According to r2SCAN, Cu₂Hf₃F₁₅ (space group P2/m) has a V/N of 18 Å³ per atom.
According to r2SCAN, Ce2CrMoO6 (space group P21/c) has a V/N of 12 Å³ per atom.
According to r²SCAN+rVV10, MgNi₂Sn₄ (space group I4/mcm) has a V/N of 21 Å³ per atom.
At the LDA level, Cr₃Co₂GeN (space group Fd3̄m) shows a V/N of 10 Å³ per atom.
At the r²SCAN+rVV10 level, SrSiP₂ (space group I4̄2d) shows a V/N of 23 Å³ per atom.
At the r2SCAN level, IrBe₂ (space group P6̄2m) shows a V/N of 10 Å³ per atom.
According to r²SCAN+rVV10, Te₂O₃F₂ (space group P1̄) has a V/N of 14 Å³ per atom.
At the PBE level, Ta2B (space group I4/mcm) shows a V/N of 14 Å³ per atom. In the lab, it shows a volume of 13.56 Å³/atom (diffraction).
At the r2SCAN level, Sc₂Rh₅AgB₂ (space group Cmmm) shows a V/N of 14 Å³ per atom.
At the PBE level, BiPt2O4 (space group I41/a) shows a V/N of 13 Å³ per atom.
At the HSE06 level, ZrO₂ (space group P4₂/nmc) shows a V/N of 11 Å³ per atom. Experimentally, it has a volume of 11.16 Å³/atom (diffraction).
According to r²SCAN+U, Ni₃Pt₅O₁₂ (space group Immm) has a V/N of 11 Å³ per atom.
According to r2SCAN, PtAsS (space group P213) has a V/N of 18 Å³ per atom.
According to r2SCAN, Rb₂WO₄ (space group C2/m) has a V/N of 20 Å³ per atom. Experiment gives Rb2WO4 (C2/m) a volume of 20.38 Å³/atom (diffraction).
According to r²SCAN+rVV10, CdGeN₂ (space group I4̄2d) has a V/N of 13 Å³ per atom.
At the r2SCAN level, Sr2SbBr (space group R-3m) shows a V/N of 37 Å³ per atom.
According to r2SCAN, Ni₄O₅ (space group C2/m) has a V/N of 10 Å³ per atom.
At the r2SCAN level, Ni₂TiRuO₆ (space group R3) shows a V/N of 10 Å³ per atom.
According to r2SCAN, EuIrAl3 (space group I4mm) has a V/N of 20 Å³ per atom.
According to PBE, TiPdAs (space group Pnma) has a V/N of 16 Å³ per atom.
At the r2SCAN level, YOBr (space group R3̄m) shows a V/N of 22 Å³ per atom.
At the r2SCAN level, modified pyrochlore RbNiCrF₆ (space group Imma) shows a V/N of 15 Å³ per atom.
According to r2SCAN, LiAl(SO₄)₂ (space group C2) has a V/N of 14 Å³ per atom.
At the r2SCAN level, SrTeO₂F₄ (space group P2₁/m) shows a V/N of 17 Å³ per atom.